{"formula": "Rh₂Al₉", "sg": "P2₁/c", "xc": "r2SCAN", "⟨ε2^inter⟩ (λ = 800–2500 nm)": 41.2, "volume-normalized absorption cross-section of a small spherical particle in water, averaged over λ = 700–1350 nm [μm² per μm³]": 3.6, "volume-normalized absorption cross-section of a small spherical particle in water, averaged over λ = 400–700 nm [μm² per μm³]": 9.1}
{"formula": "potassium trisulfide", "sg": "Cmc2₁", "xc": "HSE06", "calculated minimum direct energy gap [eV]": 2.42}
{"formula": "Sr₃Ru(CN)₄", "sg": "P1", "xc": "r2SCAN+rVV10", "volume per atom [Å³/atom]": 17.4}
{"formula": "K₂TeI₂Cl₄", "sg": "I4/m", "xc": "r2SCAN, of the electrons alone, at long wavelengths", "birefringence δ": 0.301, "refractive index n": 1.960}
{"formula": "potassium lanthanum sulfide", "sg": "R3̄m", "xc": "r2SCAN+rVV10", "volume per atom [Å³/atom]": 28.7, "experiment": "volume 28.79 Å³/atom (300 K, diffraction)"}
{"formula": "KAlSi₂O₆", "sg": "P1", "xc": "r2SCAN", "ε∞": 2.23, "min. optical phonon freq. [1/cm]": 52, "highest phonon frequency at Γ with the non-analytical term correction [1/cm]": 1175, "Pekar factor 1/ε∞ − 1/ε_0": 0.259, "experiment": "KAlSi2O6 (leucite, I41/a): electronic permittivity 2.27 (above 10^12 Hz)"}
{"formula": "Na₂LiNbO₄", "sg": "P2/c", "xc": "r2SCAN", "electronic dielectric permittivity εel (r2SCAN meta-GGA)": 3.42}
{"formula": "YPd₂Al₃", "sg": "P6/mmm", "xc": "r2SCAN", "mass density [g/cm^3]": 6.08, "decomposition energy (negative if stable) [meV per atom]": -35, "cohesive energy [eV atom⁻¹]": 4.76, "electronic DOS g(EF) [per eV per atom]": 0.38}